Calculated properties

At the r2SCAN0 level, Pb2OFCl in Cmme shows a theoretical Eg^dir of 4.745 eV.

At the DFT-PBE level, Al8Cu4Y in I4/mmm (-1% biaxial strain in the (100) plane) shows a lattice parameter c of 5.092 Å, a calculated density of 4.714 g/cc, an average nearest-neighbor distance of 2.620 Å, a shortest Y–neighbor distance in the first coordination shell of 3.039 Å and a largest Y–ligand distance in the first coordination shell of 3.360 Å. When unstrained Al8Cu4Y (Mn12Th type, I4/mmm) is measured, a = 8.748, c = 5.146 Å.

At the DFT-PBE level, zincblende Si0.5Ge0.5 in F-43m (+1.6% biaxial strain in the (110) plane, other dimensions held) (remark: without LO-TO splitting) shows a highest Γ-point phonon frequency of 388 cm⁻¹. When Si0.5Ge0.5 (diamond-type random alloy, Fd-3m) is measured, the highest zone-centre phonon is 490 cm⁻¹ (film, 300 K, Raman scattering).

According to PET-OMAD-S (machine-learned potential), In2NP in P-6m2 (remark: doubtful: it includes the strain energy of another functional's geometry) has a formation energy from the elements of 0.7 eV atom⁻¹.

According to DFT-PBEsol, InAlP2 in P-4m2 (-1% uniaxial strain along [001]) has a theoretical Eg^dir of 1.659 eV. In experiments on Al0.5In0.5P (alloy, F-43m), the smallest direct gap is 2.61 eV (film, 6e+17 carriers per cm³, p-type cladding layer in laser structure, photoreflectance).

According to MACE-MPA-0 (machine-learned potential), Os2B3C in Pmn21 (at 8 GPa) has a cell volume per atom of 9 A^3/atom.

At the DFT-PBEsol level, ordered In0.5Ga0.5As0.5Sb0.5 in Pm (-1.5% biaxial strain in the (010) plane) shows a largest As–ligand distance in the first coordination shell of 2.638 Å and a lattice strain Δd/d0 of the (010) planes of 1.159 %.

At the revPBE level, titanium monosilicide (TiSi) in Cmmm shows a cell volume per atom of 15 A^3/atom.

According to revPBE, bilayer Ruddlesden-Popper Mo2Sr3O7 has a cell volume per atom of 14 A^3/atom.

At the MACE-MPA-0 (machine-learned potential) level, AlGaPbTe4 in I222 shows a cell volume per atom of 33 A^3/atom.

According to PET-OMat-S (machine-learned potential), Au3Cu3Sn2 in Pm has a K0 of 90 GPa.

According to PET-OMat-S (machine-learned potential), PtSiCSn in P3m1 (at 6 GPa) has a cell volume per atom of 16 A^3/atom.

According to DFT-PBEsol, PbGe in P63mc has a D(E) averaged from about 0.2 eV below to about 0.2 eV above EF of 0.165 states/eV per atom.

At the DFT-PBEsol level, TiLaKO4 in P4/nmm (-2% biaxial strain in the (001) plane) shows a cell volume per atom of 14 A^3/atom. Measurements on unstrained TiLaKO4 (P4/nmm) find a volume of 14.20 Å³/atom (298 K, diffraction).

At the DFT (LDA) level, cubic barium metastannate in Pm-3m (remark: doubtful: it includes the strain energy of another functional's geometry) shows a formation energy from the elements of -2.5 eV atom⁻¹.

According to PET-OMat-S (machine-learned potential), ordered Al0.5Ga0.5P in P-4m2 (-2% biaxial strain in the (001) plane) has a cell volume per atom of 20 A^3/atom.

At the DFT-PBE level, Ba3Sn2RuO9 in P-3m1 shows a largest atomic spin magnetic moment of 1.357 μ_B.

According to DFT-PBEsol, ordered Sn0.25Ge0.125Si0.625 in P-42m has a lowest Γ-point phonon frequency excluding acoustic modes (imaginary reported as negative) of 68.01 cm⁻¹.

At the MACE-MPA-0 (machine-learned potential) level, magnesium monosulfide (MgS) in F-43m shows a cell volume per atom of 23 A^3/atom. When MgS (Fm-3m) is measured, the volume is 17.61 Å³/atom (diffraction).

At the DFT (r2SCAN) level, Sn2NiCu5 in Amm2 (-3% biaxial strain in the (010) plane, other dimensions held) (remark: doubtful) shows an E(ε) − E(0) of 26.41 meV atom⁻¹.

At the PBE+D3(BJ) level, ordered In0.25Ga0.75Se0.75S0.25 in P3m1 (-2% biaxial strain in the (0001) plane) (remark: without LO-TO splitting) shows a highest Γ-point phonon frequency of 326 cm⁻¹.

At the DFT-PBE level, PdNi2 in Immm shows a cell volume per atom of 13 A^3/atom.

According to MS2, a 2D sheet of BiMnSbTe4 has a magnetic moment per atom of 0.7 Bohr magnetons per atom.

According to TPSS, In2P3 in C2/m has a D(E) averaged from about 0.2 eV below to about 0.2 eV above EF of 0.217 states/eV per atom.